Simulation summary

Compound; Symmetry; System; Theory; Remark; Result; experimental value
monoclinic Mn₂Fe₂PdNi₃; C2/m, No. 12; -; PBEsol; -; formation energy 0.0 eV/atom; -
trigonal Hf₂SnS₄Se₂; P3m1, No. 156; under an applied pressure of 2 GPa; GLLB-SC; -; mean electron effective mass 0.48 m_e; -
tetragonal CaCoRuSiGe; P4mm, No. 99; -; MACE-MPA-0 (machine-learned potential); -; volume 17 Å³/atom; -
C2H5NO2; P21; at 4 GPa; PET-MAD-S 1.6+D3(BJ) (machine-learned potential); -; enthalpy relative to the P31 structure -1.00 meV/atom; -
wurtzite magnesium monosulfide; -; -; LDA; -; volume 22 Å³/atom; MgS (Fm-3m): volume 17.61 Å³/atom (diffraction)
rhombohedral Sb; R-3m; +1.5% shear strain between [11-20] and [0001]; rev-vdW-DF2; -; "energy relative to the unstrained cell 0.676 meV/atom; shear stress 0.478 GPa"; -
Ga4BPAs4; Imm2; -1% biaxial strain in the (100) plane; vdW-DF3-opt2; -; "energy relative to the unstrained cell 2.548 meV/atom; mean in-plane stress, positive in tension -1.702 GPa"; -
AuCuO; P21/m; -; r²SCAN; -; calculated band gap 0.4 eV; -
InCuS; R-3m; -; PBEsol; doubtful: the k-mesh, or the interpolation on it, may be too coarse; density of states within about 0.4 eV of the Fermi level 0.349 states/eV per atom; -
rhombohedral Ba₂ZnWO₆ (barium zinc tungstate); R-3m, No. 166; -; PBEsol; -; formation energy -2.5 eV/atom; -
CrCo2Sn; Fm-3m; on the lattice of CrRh2Sn; optB86b-vdW; -; net magnetic moment 1.0 μB/atom; -
hexagonal VNiGa; P6₃/mmc, No. 194; -; PET-OMat-S (machine-learned potential); -; volume 13 Å³/atom; -